Simulation summary

| crystal | space group | case | functional | remark | result | experimental value |
|---|---|---|---|---|---|---|
| Ta2TiSi3C6 | P3m1 | +3.6% shear strain between [0001] and [11-20] | HISS | - | theoretical electronic band gap 0.0 eV | - |
| Na2LaScSeS3 | Pm | +1% biaxial strain in the (010) plane | vdW-DF3-opt2 | - | theoretical electronic band gap 1.8 eV | - |
| ordered Ga$_{0.8}$Al$_{0.2}$P$_{0.6}$As$_{0.4}$ | #160 | ε$_{biax}$ = +3% in the (10-10) plane, all other strains zero | r2SCAN meta-GGA | - | avg. NN distance r$_{NN}$ 2.421 Å; minimum first-shell coordination distance d$_{min}$ of Ga 2.410 Å; maximum distance from Ga to its first-shell neighbors 2.517 Å | - |
| Ba2La4SO7 | R3m | +4.5% biaxial strain in the (0001) plane | HSE06 hybrid DFT | - | theoretical E$_{g}$ (direct) 4.550 eV; elastic strain energy 38.86 meV per atom; average in-plane stress (σ$_{xx}$ + σ$_{yy}$)/2 (tensile > 0) 6.079 GPa | - |
| Sr$_{2}$GeO$_{4}$ | #40 | - | HSE06+BSE | - | 589 nm refractive index with excitonic contributions included 1.900 | - |
| HfNbTa$_{2}$Ge$_{2}$ | #63 | - | optB88-vdW | - | density of states within about 0.4 eV of the Fermi energy 0.485 states/eV per atom | - |
| CsNbBr$_{6}$ | #166 | cell parameters taken from CsNbCl$_{6}$ | DFT (PBEsol) | without LO-TO splitting | highest phonon wavenumber at q = 0 (without LO–TO splitting) 260 1/cm | - |
| VNi | P4/mmm | - | r2SCAN meta-GGA | - | D$_{calc}$ 7.862 g/cc; avg. NN distance r$_{NN}$ 2.499 Å; cell length a 2.499 Å; c lattice constant 3.709 Å; average nearest-neighbor distance at the 12-coordinate Ni site 2.540 Å | - |
| PbMg$_{4}$Te$_{2}$Se$_{3}$ | #8 | - | DFT (PBEsol) | without LO-TO splitting | highest phonon wavenumber at q = 0 (without LO–TO splitting) 288 1/cm | - |
| As$_{2}$S$_{2}$Te | #160 | - | LAK | - | average electron effective mass 0.16 m_e | - |
| Pb$_{3}$SnSe$_{4}$ | #166 | - | DFT (PBEsol) | - | mean atomic volume 28 Å^3/atom | - |
| GaAl$_{2}$N$_{3}$ | #44 | at 9 GPa | r2SCAN meta-GGA | - | cell length a 3.080 Å; cell length b 9.239 Å; c lattice constant 4.351 Å; D$_{calc}$ 4.445 g/cc; avg. NN distance r$_{NN}$ 1.871 Å; minimum first-shell coordination distance d$_{min}$ of N 1.859 Å | - |
| ordered Sc$_{0.5}$Al$_{0.5}$N | #8 | cell parameters taken from GaAlN$_{2}$ | HSE06 hybrid DFT | - | theoretical E$_{g}$ (direct) 4.846 eV | - |
| GaBN2 | Pmc21 | - | r2SCAN meta-GGA | - | D$_{calc}$ 5.359 g/cc; avg. NN distance r$_{NN}$ 1.673 Å; mean Ga–neighbor distance (4 nearest neighbors) 1.919 Å; mean B–neighbor distance (4 nearest neighbors) 1.624 Å | - |
| CaI$_{2}$ | #166 | - | HSE06+D3(BJ) | - | theoretical E$_{g}$ (direct) 5.211 eV | - |
| MnAlO3 | R-3 | - | PBEsol+DMFT | not the ground state | theoretical electronic band gap 0.9 eV | - |
| AlBP$_{2}$ | #156 | - | PBEsol on HSE06 bands+SOC | - | isotropically averaged electron mobility μ$_{e}$ at 300 K 650.7 cm² V⁻¹ s⁻¹; basal-plane electron mobility at 300 K 591.0 cm² V⁻¹ s⁻¹; c-axis component of the electron mobility tensor at 300 K 770.2 cm² V⁻¹ s⁻¹; one-third of the trace of the hole mobility tensor at 300 K 300.7 cm² V⁻¹ s⁻¹; μ$_{h}$ in the basal plane at 300 K 361.1 cm² V⁻¹ s⁻¹; mobility of holes in the c direction at 300 K 179.9 cm² V⁻¹ s⁻¹ | - |
| Sc$_{2}$MnCo$_{2}$Sn | #164 | - | DFT (PBEsol) | - | net magnetization 0.6 μ_B/atom | - |
| LuCoPO | #129 | +0.75% (001) biaxial strain | rMS-RPBEl | - | density of states within about 0.2 eV of the Fermi energy 0.218 states/eV per atom; spin polarization around the Fermi energy 34.51 %; largest on-site spin moment 0.525 Bohr magnetons | - |
| TlBiS2 | R3m | - | DFT-LDA | - | theoretical electronic band gap 0.3 eV | TlBiS2 (R-3m): band gap = 0.4 eV |
| CsRbHOI | #8 | - | DFT-LDA | - | average electronic part of the relative permittivity 2.862; n$_{∞}$ (orientational average) 1.692 | - |
| CoAu$_{2}$CuSn$_{2}$ | #71 | - | DFT (PBEsol) | not the ground state | wavenumber of the lowest-lying optical phonon at the Brillouin zone centre (negative if imaginary) 53.60 1/cm | - |
| SiO$_{2}$ | #72 | at 6 GPa | HLE17 | - | theoretical electronic band gap 6.1 eV | SiO2 (phase not stated) at ambient pressure: band gap = 9.0 eV (300 K) |
| YZn$_{2}$Ge | #123 | +0.8% (001) biaxial strain | DFT-LDA | - | wavenumber of the lowest-lying optical phonon at the Brillouin zone centre (negative if imaginary) 83.00 1/cm | - |
| Ga$_{3}$Al$_{2}$P$_{4}$Bi | #160 | - | DFT-LDA | doubtful: it includes the strain energy of another functional's geometry | ΔE$_{f}$ -0.3 eV/atom | - |
| TaV$_{2}$C$_{3}$ | #187 | - | DFT (PBEsol) | - | elastic stiffness coefficient c$_{13}$ 164.1 GPa; elastic stiffness coefficient c$_{33}$ 698.0 GPa; elastic stiffness coefficient c$_{44}$ 84.27 GPa; largest on-site spin moment 0.469 Bohr magnetons; isotropic Poisson ratio (VRH) 0.303; polycrystalline longitudinal elastic wave velocity v$_{l}$ 7.286 km s⁻¹ | - |
| Cs$_{2}$CaCl$_{4}$ | #139 | - | r2SCAN meta-GGA | - | mean atomic volume 36 Å^3/atom | - |
| Co$_{3}$Zn | #123 | - | HSE06 hybrid DFT | - | mean atomic volume 12 Å^3/atom | - |
| PdCo2Sn4 | R-3m | - | r2SCAN meta-GGA | - | ΔE$_{f}$ -0.1 eV/atom | - |
| NaBeAs | P-6m2 | - | DFT (PBEsol) | - | mean atomic volume 19 Å^3/atom | NaBeAs (P63/mmc): volume = 18.85 Å³/atom (diffraction) |
| KOsF$_{6}$ | #166 | - | DFT (PBEsol) | - | mean atomic volume 16 Å^3/atom | KOsF6 (R-3): volume = 15.14 Å³/atom (diffraction) |
| RbTl$_{2}$NbSe$_{4}$ | #121 | - | HSE06 hybrid DFT | - | ΔE$_{f}$ -0.9 eV/atom | - |